DFT results

Al3Si3O3N5 (space group P-6); DFT-r2SCAN; formation energy: -1.93 eV atom⁻¹
cubic CaSiO3 perovskite (space group Pm-3m); DFT-PBE; shear modulus: 150 GPa; tensile modulus: 366 GPa
K1 Mn1 O2 (space group Pmn21, #31); DFT-PBEsol; magnetic moment per atom: 0.00 Bohr magnetons per atom
Ir15 V2 Zr3 (space group P4/mmm, #123); DFT-PBE; D_calc: 17.95 g/cm^3; formation energy ΔEcp relative to the most competing phases: 7 meV per atom; energy of cohesion: 7.61 eV atom⁻¹; density of states at the Fermi level: 0.58 per eV per atom
rutile stannic oxide (space group P42/mnm, #136); DFT-PBE; cell volume per atom: 12.6 Å³ per atom [expt.: volume 11.92 Å³/atom (diffraction)]
Eu1 Nb4 S5 (space group P-6m2, #187); DFT-r2SCAN; shear modulus: 71 GPa; tensile modulus: 180 GPa
Ir1 La2 Si2 (space group Fdd2, #43); DFT-PBE; cell volume per atom: 22.0 Å³ per atom
matteuccite (NaHSO4·H2O); DFT-HSE06; calculated band gap Eg: 7.40 eV